{"formula": "Be₃Mn₈B₆", "sg": "Cmmm, orthorhombic", "xc": "r2SCAN meta-GGA", "net moment [μB/atom]": 1.12}
{"formula": "SnS2", "sg": "P63/mmc", "xc": "HSE06 hybrid DFT", "calculated least direct gap [eV]": 2.53, "expt.": "SnS2 (CdI2 type, P-3m1): smallest direct gap 2.88 eV (single crystal, forbidden direct transitions, optical absorption)"}
{"formula": "K3Pd2As4", "sg": "Amm2", "xc": "r2SCAN+rVV10, from the Fermi surface", "mean plasma frequency [eV]": 1.85}
{"formula": "PbPdSb", "sg": "F4̄3m, cubic", "xc": "r2SCAN meta-GGA", "energy of formation [eV/atom]": -0.23}
{"formula": "Sn₂Sr", "sg": "R3̄m, rhombohedral", "xc": "r2SCAN meta-GGA", "energy of formation [eV/atom]": -0.60}
{"formula": "InCdLiSe₃", "sg": "Cm, monoclinic", "xc": "r2SCAN+rVV10", "calculated least direct gap [eV]": 1.54}
{"formula": "Ta₂KCsS₆", "sg": "R3m, rhombohedral", "xc": "r2SCAN meta-GGA", "volume [Å³/atom]": 24.2}
{"formula": "Ta₂SrK₂O₇", "sg": "I4/mmm, tetragonal", "xc": "r2SCAN meta-GGA", "volume [Å³/atom]": 14.4, "expt.": "volume 14.42 Å³/atom (diffraction)"}
{"formula": "Rb3PO2S2", "sg": "Pnma", "xc": "r2SCAN+rVV10", "density [g/cm³]": 3.23, "energy above competing phases [meV/atom]": 28, "cohesive energy [eV/atom]": 4.04}
{"formula": "TlNaO", "sg": "Cm, monoclinic", "xc": "r2SCAN+rVV10", "energy of formation [eV/atom]": -1.09}
{"formula": "Nb₂Zr₃Si₃C", "sg": "P6₃/mcm, hexagonal", "xc": "r2SCAN meta-GGA", "density [g/cm³]": 6.39, "energy above competing phases [meV/atom]": 2, "cohesive energy [eV/atom]": 6.66, "states at Fermi level [per eV per atom]": 0.18}
{"formula": "scheelite-type VLuO₄", "sg": "I4₁/a, tetragonal", "xc": "r2SCAN meta-GGA", "electronic permittivity": 4.84, "lowest optical vibration at Γ [cm⁻¹]": 114, "highest vibration at Γ, with the longitudinal shift [cm⁻¹]": 915}